When β-O in R-3m is calculated with MACE-MPA-0+D3(BJ) (machine-learned potential), the cell volume per atom is 19 Å^3/atom.
When trigonal Mg2Zr4CN in P-3m1 is calculated with PBEsol, the cell volume per atom is 18 Å^3/atom.
When rhombohedral Co3GaVSe8 (cobalt gallium vanadium selenide) in R3m is calculated with PET-OMat-S (machine-learned potential), the cell volume per atom is 20 Å^3/atom.
When trigonal Sc-Ti-Pd compound Sc3TiPd12 in P-3m1 is calculated with SevenNet-0 (machine-learned potential), the cell volume per atom is 16 Å^3/atom.
We ran r2SCAN on LaFeSi2 in Cmcm and found that its cell volume per atom is 18 Å^3/atom.
We ran PET-OMat-S (machine-learned potential) on orthorhombic Ni-Pt-Cu-Al compound NiPtCuAl3 in Pmm2 (at p = 7.5 GPa) and found that its cell volume per atom is 15 Å^3/atom.
When cubic CsVN2 (cesium vanadium nitride) in Fd-3m is calculated with HSE06, the cell volume per atom is 18 Å^3/atom.
We ran PET-OMAD-S (machine-learned potential) on tetragonal calcium titanium trioxide (ε_[100] = +1.6%, uniaxial) and found that its cell volume per atom is 11 Å^3/atom. Measurements on unstrained CaTiO3 (I4/mcm) find a volume of 11.76 Å³/atom (298 K, diffraction).
When Ga4In3P5As2 in R3m (+1.5% biaxial strain in the (0001) plane) is calculated with r2SCAN, the cell volume per atom is 24 Å^3/atom.
When tetragonal Mg-La-Ga compound Mg4LaGa3 in P4/mmm is calculated with r2SCAN+SOC, the cell volume per atom is 23 Å^3/atom.
When triclinic C34H42N6NiS4 in P-1 (at p = 1 GPa) is calculated with rVV10 (remark: doubtful: the cell isn't fully relaxed), the cell volume per atom is 9 Å^3/atom. Measurements on C34H42N6NiS4 (P-1) at ambient pressure find a volume of 10.96 Å³/atom (296 K, diffraction).
When monoclinic Ti3Nb2C4 (titanium niobium carbide) in C2/m (-2.4% (010) biaxial strain) is calculated with PBEsol, the cell volume per atom is 11 Å^3/atom.
We ran r2SCAN+rVV10 on beta-zirconium nitride bromide and found that its cell volume per atom is 19 Å^3/atom. When ZrNBr (Pmmn) is measured, the volume is 21.37 Å³/atom (diffraction).
We ran SG4 on rhombohedral Ba3ZnS4 (barium zinc sulfide) in R-3c and found that its cell volume per atom is 28 Å^3/atom.
When La2Fe2O3S2 in I4/mmm (-2.4% uniaxial strain along [110]) is calculated with r2SCAN, the cell volume per atom is 16 Å^3/atom.
When BaGa2B2Se7 in R32 is calculated with r2SCAN, the cell volume per atom is 33 Å^3/atom.
When rhombohedral Ge5Si8C in R3m is calculated with LDA, the cell volume per atom is 19 Å^3/atom.
We ran LDA on carbon dioxide-III and found that its cell volume per atom is 12 Å^3/atom. In experiments on CO2 (Pa-3), the volume is 14.82 Å³/atom (150 K, diffraction).
When trigonal lithium rubidium molybdate in P31c is calculated with PBEsol, the cell volume per atom is 18 Å^3/atom.
We ran r2SCAN on orthorhombic Pd-Sn compound PdSn3 in Pmmn (-1% (001) biaxial strain) and found that its cell volume per atom is 23 Å^3/atom. Experimentally, unstrained PdSn3 (Cmce) has a volume of 22.60 Å³/atom (diffraction).
We ran PBEsol on trigonal Co-Pt-Ni compound CoPt2Ni9 in P-3m1 (+0.5% (0001) biaxial strain) and found that its cell volume per atom is 11 Å^3/atom.
We ran HSE06 on orthorhombic Cr-Co compound CrCo2 in Cmcm (+1% (001) biaxial strain) and found that its cell volume per atom is 10 Å^3/atom.
We ran PET-OMat-S (machine-learned potential) on hexagonal U-Pd-Ga compound UPd2Ga3 in P6/mmm (remark: not the ground state) and found that its cell volume per atom is 18 Å^3/atom.
We ran rMS-RPBEl on tetragonal CuGa2Te4 (copper gallium telluride) in P-42m and found that its cell volume per atom is 30 Å^3/atom.